## Ge2PtS2Te2, neutral Ge antisite on the Pt site in a sheet, supercell of 35 atoms
SG4 results
electron affinity: 4.99 eV

## Ta2Nb4MoW5 (space group #8)
GGA-PBEsol results
formation energy: -0.07 eV/atom

## Sr2FeNbO6 (strontium iron niobate) (space group #14), neutral Sr antisite on the Nb site, supercell of 40 atoms
HSE results
remark: not the ground state
calculated widest gap near the Fermi level: 1.394 eV
calculated gap between filled and empty levels: 1.394 eV
net spin moment of the cell: 17 μB
measured: undoped Sr2FeNbO6 (cubic double perovskite, Fm-3m): band gap = 2.06 eV

## Sr2CaAl7 (space group #115)
GGA-PBEsol results
density of states within about 0.4 eV of the Fermi level: 0.441 states/eV per atom

## YRuPO (space group #129), neutral Ru antisite on the Y site, supercell of 32 atoms
PBEsol+DMFT results
largest lasting moment of a d shell in the paramagnet: 0.597 μB
largest instantaneous moment of a d shell: 1.771 μB

## KZn4P3 (space group R-3m)
HSE results
lattice constant a: 4.046 Å
lattice constant c: 34.43 Å
density: 4.017 g/cm³
mean distance to the nearest neighbour: 2.508 Å
shortest distance between two atoms: 2.365 Å
measured: a = 4.045, c = 34.184 Å (200 K, diffraction)

## MnSbS2Cl (space group Pnma), (010) surface, 5.7 Å film
PBEsol+DMFT results
remark: not the ground state
largest lasting moment of a d shell in the paramagnet: 4.826 μB
largest instantaneous moment of a d shell: 4.845 μB

## K2Sb2STe2Se (space group #1)
PET-OMat-S (machine-learned potential) results
formation energy: -0.61 eV/atom

## Ti3Pd3SiGe2 (space group #189)
GGA-PBEsol results
formation energy: -0.81 eV/atom

## NaLaHf2O6 (space group #44), neutral La antisite on the Hf site, pure-element reservoirs, 30-atom supercell
r²SCAN results
formation energy: 5.04 eV

## NbIrNiZn (space group #119), Pt-on-Ni substitution, substituted fraction x = 1/8
r2SCAN+rVV10 results
substitution energy: -0.66 eV

## HfTi2Al2 (space group #127)
HSE results
density of states within about 0.2 eV of the Fermi level: 0.732 states/eV per atom

## TiCo3Al2(010) surface (space group #65), 18.3 Å thick
BEEF-vdW results
net magnetic moment: 0.09 μB/atom

## MgCdSn8Te10 (space group P4/m)
revTPSS results
remark: doubtful: it includes the strain energy of another functional's geometry
energy of mixing from CdSn4Te5 and MgSn4Te5 in the I4/m structure: 0.479 meV/atom

## W3MoS4Te4 (space group #8)
optB88-vdW results
volume: 23.5 Å³/atom

## LiLuTe2(11-20) surface (space group #166), 18.9 Å thick
HISS+SOC results
ionization energy: 5.25 eV

## WCo2Ni(100) surface (space group #119), 5.3 Å thick
optPBE-vdW results
density of states within about 0.2 eV of the Fermi level: 1.256 states/eV per atom
spin polarisation near the Fermi level: -31.72 %
largest spin moment on one atom: 1.544 μB

## In2Ga2Se3Te (space group #6), two-dimensional crystal, 2-layer slab
PBEsol+D3(BJ) results
remark: doubtful
ionization energy: 5.31 eV

## Fe2CoPd (space group #123), Rh-on-Co substitution (14-fold site), 8.33% Rh doping
r²SCAN results
density of states within about 0.4 eV of the Fermi level: 0.581 states/eV per atom
spin polarisation near the Fermi level: -57.73 %
net spin moment of the cell: 97.67 μB
largest spin moment on one atom: 3.222 μB

## Ta2RuAl3(10-10) surface (space group #194), 13.3 Å thick
r²SCAN results
density of states within about 0.2 eV of the Fermi level: 0.595 states/eV per atom

## HgHI (space group #1), two-dimensional crystal, 2-layer slab
HSE06+D3 results
remark: doubtful
ionization energy: 6.60 eV

## K2OsO2Cl4(101) surface (space group #139), 5.4 Å thick
GGA-PBEsol results
ionization energy: 5.97 eV

## BaSrPt8B2 (space group P6/mmm), neutral Pt vacancy (13-fold site), 36-atom cell, from the pure elements
HSE results
remark: doubtful: it includes the strain energy of another functional's geometry
formation energy: 2.01 eV

## GeBi2Te4 (space group R-3m), Ta substituting for Ge, 1 in 4
LDA results
remark: doubtful: the moment doesn't fit the electron count, so bands are partly filled on this k-mesh
calculated widest gap near the Fermi level: 0.551 eV
calculated gap between filled and empty levels: 0.000 eV
measured: undoped GeBi2Te4 (trigonal, R-3m): band gap = 0.19 eV